Calculated properties

[PBEsol] CrF2 (space group P21/c), +2.25% uniaxial strain along [100]: average volume per atom = 13 Å³ per atom [experimental value: unstrained CrF2 (P21/c): volume 12.96 Å³/atom (diffraction)]
[PBEsol] SnPb₃S₄ (space group P4/mmm, #123): average volume per atom = 26 Å³ per atom
[rVV10] FeC2N2S2 (space group P-1), +0.8% biaxial strain in the (001) plane: average volume per atom = 16 Å³ per atom [experimental value: unstrained FeC2N2S2 (C2/m): volume 16.92 Å³/atom (10 K, diffraction)]
[PET-MAD-S 1.6 (machine-learned potential)] ZnBa₂H₆ (space group I4/mmm, #139): average volume per atom = 14 Å³ per atom